We ran r2SCAN on AlNaAsH (P6$_{3}$mc) and found that its cell volume per atom is 18.6 Å³/atom.

We ran PBEsol on B2 RuV (Pm$\bar{3}$m) (+1% isotropic strain within the (110) plane) and found that its cell volume per atom is 13.2 Å³/atom. In the lab, unstrained RuV (Pm-3m) shows a volume of 13.50 Å³/atom (diffraction).

We ran HISS on Cu4Ag4Ge (I4/mmm) and found that its cell volume per atom is 15.2 Å³/atom.

We ran LDA on Sc$_{2}$C (discandium carbide) (Pnnm) and found that its cell volume per atom is 16.0 Å³/atom.